molybdenum diphosphide (Pa-3, cubic) / HSE06 / net magnetic moment μ 0.77 μB per atom
CuCr₄AlSe₈ (F-43m, cubic), under uniaxial strain of -1% in the [110] direction / LDA / maximum local spin moment 3.250 μ_B
Ga4Al4P5As3 (P3m1) / r2SCAN / direction-averaged hole mass mh (harmonic mean) 0.314 mₑ
PtS (P63mc) / rSCAN (remark: doubtful: it includes the strain energy of another functional's geometry) / relative energy vs. the P42/mmc polymorph 519.0 meV atom⁻¹
K₂CP₂ (C2/m, monoclinic) / PBEsol / minimum optical phonon frequency ω_min at the Γ point (imaginary modes negative) 19.48 cm⁻¹
C20H24N4O10 (P-1), at 1.5 GPa / CAM-B3LYP / computed bandgap 5.92 eV
PbHg₂Zn₃Se₆ (Pmm2, orthorhombic), in the CdHg₂Zn₃Se₆ lattice / HSE06 / computed bandgap 1.35 eV
diiron boride (I4/mcm, tetragonal), +1.2% (001) biaxial strain / SevenNet-0 (machine-learned potential) / mean atomic volume 9.1 Å^3/atom [lab value: unstrained Fe2B (I4/mcm): volume = 9.24 Å³/atom (diffraction)]